At the PET-OMat-S (machine-learned potential) level, TiMoN2 (space group P-3m1, trigonal) shows a formation energy of -1.01 eV per atom.
According to SevenNet-0 (machine-learned potential), CuSbF4 (space group R-3m) has a formation energy of -1.71 eV per atom.
According to PBE, NiTiO3 (space group R3c) (remark: doubtful: it includes the strain energy of another functional's geometry) has a formation energy of -2.06 eV per atom. In the lab, NiTiO3 (R-3) shows a formation enthalpy of -1202 kJ/mol, or -2.492 eV/atom (298 K, Kubaschewski's thermochemical tables).
At the MACE-MPA-0 (machine-learned potential) level, Li2CdTa2O7 (space group I4/mmm, tetragonal) shows a formation energy of -2.51 eV per atom.